Sc12Co6Sn (Im-3) was studied in r²SCAN, where its volume equals 19.1 Å³ per atom.
In the lab, GaPO4 (P3121) shows a volume of 12.60 Å³/atom (173 K, diffraction). Within HSE, gallium phosphate (P2/c) is found to have a volume of 13.5 Å³ per atom.
Within r2SCAN+rVV10, BiBeSiBO6 (Pca2_1) is found to have a volume of 10.1 Å³ per atom.
Within r2SCAN+rVV10, tantalum carbosulfide (P6_3mc) is found to have a volume of 16.0 Å³ per atom.
Within r²SCAN, Zr2N2Te (C2/c) is found to have a volume of 19.5 Å³ per atom.
KSr4Ti2Ta6Ru16Sn8 (I4mm) was studied in r2SCAN+rVV10, where its volume equals 20.2 Å³ per atom.
Within r²SCAN, Mg3Ti4ReN8 (R-3m) is found to have a volume of 9.6 Å³ per atom.
Within r²SCAN, VWNiPt3 (Pmm2) is found to have a volume of 14.2 Å³ per atom.
Within r²SCAN, Sr2OSe (Pmmn) is found to have a volume of 24.7 Å³ per atom.
As measured, NiP2 (C2/c) has a volume of 14.50 Å³/atom (diffraction). Within r²SCAN, monoclinic NiP2 (C2/c) (no spin) is found to have a volume of 14.7 Å³ per atom.
Within r²SCAN, TaWCN (P3m1) is found to have a volume of 10.7 Å³ per atom.
Within r²SCAN, Cr31Rh5Al4 (P4/mmm) is found to have a volume of 13.1 Å³ per atom.
LiAgF4 (I4/mcm) was studied in r²SCAN, where its volume equals 11.7 Å³ per atom.
Measurements on SnTa2O6 (Cc) find a volume of 12.85 Å³/atom (diffraction). Within HSE, SnTa2O6 (Pnma) is found to have a volume of 14.0 Å³ per atom.
Cs2Cd6S7 (P-421m) was studied in r2SCAN+rVV10, where its volume equals 26.9 Å³ per atom.
CoNi5 (P4/mmm) was studied in r²SCAN, where its volume equals 10.5 Å³ per atom.
Mn9Ag2Al5 (P4mm) was studied in r²SCAN, where its volume equals 14.2 Å³ per atom.
ThFeGaH2 (P63/mmc) was studied in r²SCAN, where its volume equals 13.2 Å³ per atom.
RbCa7W7ReO32 (P-4) was studied in r2SCANh, where its volume equals 13.5 Å³ per atom.
Within r²SCAN, Hf2Sb (Pnnm) is found to have a volume of 22.4 Å³ per atom.
Bi2Si2O7 (C2/m) was studied in r²SCAN, where its volume equals 13.9 Å³ per atom.
CsGd2AlTa2O10 (P2_1/c) was studied in r2SCAN+rVV10, where its volume equals 13.4 Å³ per atom.
Li2ZnTi21Se42I (R3) was studied in r2SCAN+rVV10, where its volume equals 25.7 Å³ per atom.
In experiments on GeTe (Fm-3m), the volume is 27.16 Å³/atom (diffraction). Within r2SCAN+rVV10, GeTe (Pnma) is found to have a volume of 28.3 Å³ per atom.